Computed values

rock-salt titanium carbide was studied in G₀W₀@HSE06 with spin-orbit coupling, where its energy margin of the class assignment at the G0W0 level equals 0.06 eV.
Within r²SCAN, rock-salt scandium antimonide (space group Fm-3m) is found to have an E_f of -1.12 eV/atom. In the lab, it shows a formation enthalpy of -224 kJ/mol (298 K, direct synthesis calorimetry).
The (110) surface of Cu2ZnSiS4 (space group Pmn21) was studied in r²SCAN+rVV10, where its γ_surf equals 0.50 J/m^2.
Within Boltzmann equation in r²SCAN+rVV10, with Mg's mass set to 112.4, Mg2TeSe (space group R3m) (temperature: 300, mass of: Mg, mass: 112.4) is found to have a share of κ_lat due to interband phonon tunnelling at 300 K (r2SCAN, Boltzmann equation, mass substitution on one element) of 0.79 %, a r2SCAN BTE 4ph share of heat-carrying phonon scattering at T = 300 K with mass substitution on one element of 14.4 %, a phonon mean free path at 50% cumulative lattice thermal conductivity at 300 K (BTE, r2SCAN, one element's mass changed) of 78.2 nm, a lattice thermal conductivity along the a axis at 300 K from the Boltzmann transport equation in r2SCAN with the atomic mass of one element changed of 7.49 W/m-K, a b-direction κph at 300 K from the Peierls–Boltzmann equation at the r²SCAN level, with one element assigned a different atomic mass of 7.49 W/m-K and a lattice thermal conductivity along the c axis at 300 K (BTE, r2SCAN, one element's mass modified) of 6.67 W/m-K.
Within the Boltzmann equation for a metal (r²SCAN, scaled by Ziman's formula, with PBEsol's spin-orbit correction), In4SbSe3 (space group I4/mmm) is found to have a ρph(77 K) from Ziman's formula (r2SCAN, with any SOC correction) of 7.15 micro-ohm cm.
AuBe2 (space group Fd-3m) (wavelength: 633, thickness: 10) was studied in r²SCAN, where its minimum plasma frequency over polarization directions equals 6.22 eV, its principal plasma energy ratio ħω_p,mid/ħω_p,max equals 1, its optical reflectivity at a wavelength of 633 nm equals 48 %, its plasmonic quality factor −ε1/ε2 at 633 nm equals 0.13, its perceptual lightness L* equals 71 and its color coordinate a* equals 5.
The (101) face of Mg2CdTe3 (space group Cc) was studied in r²SCAN+rVV10, where its γ_surf equals 0.44 J/m^2.
The (100) surface of NiIrSbO6 (space group P42nm) was studied in r²SCAN+U, where its γ_surf equals 1.62 J/m^2.
antiperovskite Ca3BiN (space group Pm-3m) was studied in r²SCAN, where its electronic contribution to the dielectric constant from r2SCAN equals 9.68.
The (100) face of La2(CN2)3 (space group C2/m) was studied in r²SCAN, where its ionization potential equals 5.20 eV.
La4O4Se2S (space group Amm2) was studied in r²SCAN, where its net spin moment equals 0.00 μB/atom.
The (110) face of PtInGe (space group F-43m) was studied in r²SCAN+rVV10, where its γ_surf equals 1.16 J/m^2.
ordered ZnSn0.5Si0.5P2 (space group I-4) (element: Si) was studied in r²SCAN, harmonic, where its lowest zone-center optical phonon frequency from r2SCAN (imaginary modes shown as negative) equals 97 cm^-1, its r2SCAN maximum zone-center phonon frequency without the nonanalytic correction equals 459 cm^-1, its r2SCAN minimum phonon frequency ω_min over cell-doubling modes (< 0 if imaginary) equals 71 cm^-1, its r2SCAN imaginary soft-mode frequency (most negative value, 0 if none) equals 0 cm^-1, its maximum phonon energy ħω_max (r²SCAN) equals 476 cm^-1 and its ⟨ωph⟩ (r2SCAN) equals 253 cm^-1.
Zr4AsTe5 (space group C2/m) was studied in r²SCAN+rVV10, where its average volume per atom equals 27.2 Å³ per atom.
Within G₀W₀@r²SCAN, NaInGeSe4 (space group P21/c) is found to have a calculated difference between the direct and fundamental G0W0 band gaps without excitonic effects of 0.00 eV.
CrNbO5 (space group P4/n) was studied in r²SCAN+U+rVV10, where its calculated energy band gap equals 0.00 eV.
Ca2HfO4 (space group Pbam) was studied in DD-r²SCANH with spin-orbit coupling, where its DD-r²SCANH Eg(min. direct) − Eg(fundamental) equals 0.00 eV.
GdZnIn2 (space group C2/m) (gap: HSE06, wavelength: 248, period: 100, width: 30, height: 150) was studied in r²SCAN, with independent particles, where its film n at 248 nm equals 1.12 and its k_film(248 nm) equals 2.73.
Tm2Cr2C3 (space group C2/m) was studied in r²SCAN, where its elastic shear modulus equals 85 GPa and its Young modulus equals 218 GPa.
Within GGA-PBEsol, Sc4Ga2O (space group I4/mmm) is found to have a B0 of 94 GPa.
Ag4HgGe2S7 (space group Cc) was studied in r²SCAN, where its static relative permittivity equals 13.4.
TlAcO3 (space group P21/m) was studied in HSE, where its E_f equals -2.03 eV/atom.
Within r²SCAN+U, BaV4O9 (space group P2/c) is found to have a mass density of 4.79 g cm⁻³ and an energy relative to competing phases of 7 meV/atom.
α-KNO3 (space group Pnma) was studied in r²SCAN+rVV10, where its elastic shear modulus equals 10 GPa and its Young modulus equals 27 GPa. Measurements on KNO3 (Pnma) find a shear modulus of 7.17 GPa and a Young's modulus of 18.9 GPa.
ScAl2Ge (space group I4/mmm) was studied in r²SCAN, where its product λ⟨ω²⟩ of EPC constant and mean square phonon frequency equals 173 meV² and its r2SCAN logarithmically averaged phonon energy ħω_log, with the spin-orbit coupling correction if any equals 17.9 meV.
Within r²SCAN, Lu2ZnSe4 (space group Fd-3m) is found to have a κL along a at 300 K (BTE, r2SCAN) of 4.19 W/m-K, a lattice thermal conductivity along the b axis at 300 K (BTE, r2SCAN) of 4.19 W/m-K, a phonon thermal conductivity along the c axis at 300 K from r2SCAN Boltzmann transport calculations of 4.19 W/m-K, a r2SCAN BTE mean free path Λ50 at 50% thermal conductivity accumulation at 300 K of 114.4 nm, an isotropic average of the lattice thermal conductivity tensor at 300 K without isotopic disorder (phonon Boltzmann equation, r2SCAN meta-GGA) of 4.23 W/m-K and a four-phonon contribution to the total scattering rate of heat-carrying phonons at 300 K (BTE, r2SCAN) of 7.7 %.
Within r²SCAN+DMFT at 600 K with no U on the anions, paramagnetic, at long wavelengths, CaMnSe2 (space group R-3m) is found to have a n(ω→0) from DMFT of 2.39.
Within r²SCAN, SrCaCoN2 (space group C2/m) is found to have a mass density of 4.17 g cm⁻³, an energy relative to competing phases of 42 meV/atom and an atomisation energy per atom of 4.35 eV/atom.
Within r²SCANh, ordered Mg0.2Zn0.8O (space group Cmc21) is found to have a calculated smallest direct gap of 2.65 eV, a mass density of 5.17 g cm⁻³ and an energy relative to competing phases of 21 meV/atom. In the lab, Mg0.2Zn0.8O (alloy, Fm-3m) shows a smallest direct gap of 4.73 eV (film, abstract says band gap).
Within GGA-PBEsol, rock-salt tantalum carbide is found to have an E_f of -0.68 eV/atom. Measurements on it find a formation enthalpy of -35 kcal/mol (298 K).
Within r²SCAN+rVV10, the (111) face of Nb3Mo3AlSn (space group Pmm2) is found to have a γ_surf of 2.78 J/m^2.
CrSnAsO6 (space group P-31c) was studied in r²SCAN+U, where its net spin moment equals 0.00 μB/atom.